Computed values

Bi<sub>2</sub>NdO<sub>4</sub>Cl in No. 123; r²SCAN+rVV10; formation enthalpy -2.24 eV per atom
ordered AgCd<sub>0.5</sub>Zn<sub>1.5</sub>GaS<sub>4</sub> in No. 81; HSE06; computed bandgap energy 2.56 eV
ZrPd6Zn in P4/mmm; r²SCAN, from the Fermi surface; ⟨ħω_p⟩ 3.94 eV
InNa<sub>3</sub>S<sub>3</sub> in No. 15; r2SCAN; formation enthalpy -1.19 eV per atom
Ga<sub>2</sub>Ag<sub>7</sub>Mg<sub>3</sub> in No. 139; r2SCAN; formation enthalpy -0.11 eV per atom
In<sub>2</sub>AgSbTe<sub>2</sub> in No. 119; r2SCAN; crystal density 5.73 g/cm³; energy above the convex hull of competing phases 9 meV/atom; E<sub>coh</sub> per atom 2.78 eV per atom
SrB<sub>2</sub>O<sub>4</sub> (strontium metaborate) in No. 60; Boltzmann equation in r²SCAN+rVV10; relative coherence contribution to the lattice thermal conductivity at 300 K (BTE, r2SCAN) 7.00 %; max-to-min anisotropy ratio of the phonon thermal conductivity at 300 K from r²SCAN BTE calculations 4.65; 300 K lattice thermal conductivity (LTC) in the lowest-κ direction from r2SCAN Boltzmann transport calculations 2.09 W/(m K); average frequency-normalised phonon linewidth at 300 K (Boltzmann transport, r2SCAN) 4.30 %; r²SCAN+rVV10 κ<sub>l</sub>,avg at T = 300 K 5 W/(m K)
Ca2Hf3O8 in C2/m; r²SCAN0; formation enthalpy -3.67 eV per atom
Ca3SbN in P63/mmc, wavelength: 980, thickness: 1500, diameter: 30, bias: 3, gap: HSE06, bands: semilocal; a photodiode's simulation (drift-diffusion, with HSE06's gap and AMSET on r²SCAN's bands) (remark: for evenly absorbed light, since the calculation absorbs none); bandwidth (BW) as a photodiode 5.04 GHz; photocurrent density at saturation 1462.1 A/cm²
double perovskite barium zinc tungstate; r²SCANh (remark: without LO-TO splitting); highest optical phonon frequency at Γ 831 1/cm; vs experiment: highest zone-centre phonon 822 cm⁻¹ (powder, Raman)
AlHg<sub>2</sub>CuTe<sub>4</sub> in No. 82, temperature: 300; r²SCAN+rVV10; c-axis lattice thermal conductivity at 300 K from the Boltzmann transport equation with r2SCAN 1.18 W/(m K)
Ag<sub>3</sub>NaO<sub>2</sub> in No. 72, (010) surface plane; r2SCAN; surface energy 0.80 J m⁻²